PBEsol+SOC gives TaMnSe₅ (P2₁/m, monoclinic) (spins alternating (010) planes) (remark: doubtful: it includes the strain energy of another functional's geometry) a total energy relative to the ferromagnetically initialized calculation of -17.44 meV per Mn atom.
PBEsol gives Ta₂Mo₄C₃ (C2/m, monoclinic) (C2/m order with 50% unlike pairs) a heat of formation of -0.32 eV per atom.
SevenNet-l3i5 (machine-learned potential) gives Pb4SSeTe2 (P4/mmm) a bulk modulus B of 40 GPa.
r2SCAN predicts that LaNiGa₃ (I4mm, tetragonal) has a heat of formation of -0.68 eV per atom.
PBEsol gives BaNiSe₂O₈ (R3̄, rhombohedral) an energy at which optical absorption first reaches 10 per micrometre of 3.147 eV, a spectral reflectance at 589 nm of 13.92 %, a real refractive index (589 nm) of 2.190, an Im(ñ) at 589 nm of 0.014, a real refractive index (193 nm) of 2.136 and an Im(ñ) at 193 nm of 0.799.
CHGNet 0.3.0 (machine-learned potential) gives brookite TiO₂ (+1.5% biaxial strain in the (001) plane) a V/N of 11.2 Å^3/atom. In experiments on unstrained TiO2 (Pbca), the volume is 10.72 Å³/atom (diffraction).
r2SCAN predicts that TaNb3As2N2 (Cm) (at 1.5 GPa) has a lattice parameter along the a axis of 11.38 Å, a unit cell dimension b of 3.116 Å, a cell length c of 6.551 Å, a mass density of 9.463 g cm⁻³, an average nearest-neighbor distance of 2.341 Å and a shortest N nearest-neighbour distance of 2.241 Å.
BEEF-vdW predicts that HgZnSe2 (Cm) (-0.75% uniaxial strain along [11-20]) has an elastic strain energy of 0.227 meV atom⁻¹ and an applied uniaxial stress (σ > 0 for tension) of -0.316 GPa.